{"formula": "orthorhombic Si2SnGe", "sg": "Pmm2", "case": "(2+2) SL", "xc": "LDA", "calculated E_gap [eV]": 0.00}
{"formula": "BaSrPt2P2", "sg": "P-3m1", "xc": "SCAN", "calculated E_gap [eV]": 0.00}
{"formula": "CdZnSeS", "sg": "P-4m2", "case": "2 + 2 superlattice", "experimental value": "Cd0.5Zn0.5S0.5Se0.5 (wurtzite, P63mc): band gap 2.43 eV (film, 300 K, optical transmission)", "xc": "HSE06@PBE", "calculated E_gap [eV]": 1.87}
{"formula": "monoclinic Sn4S2SeTe", "sg": "Pm", "xc": "WC", "calculated E_gap [eV]": 0.29}
{"formula": "rhombohedral AlGaScInO6", "sg": "R3", "case": "(1+1) SL", "xc": "PBEsol", "calculated E_gap [eV]": 3.41}
{"formula": "orthorhombic Co2NiTiSi2", "sg": "Pmc2_1", "case": "(1+1) SL", "xc": "PBEsol", "calculated E_gap [eV]": 0.00}
{"formula": "Sr2ZrTiO6", "sg": "P4/mmm", "case": "2 + 2 superlattice", "xc": "r2SCAN", "calculated E_gap [eV]": 2.18}
{"formula": "monoclinic MgSnSiGeN4", "sg": "Cm", "case": "(1+1) SL", "xc": "GLLB-SC", "calculated E_gap [eV]": 2.57}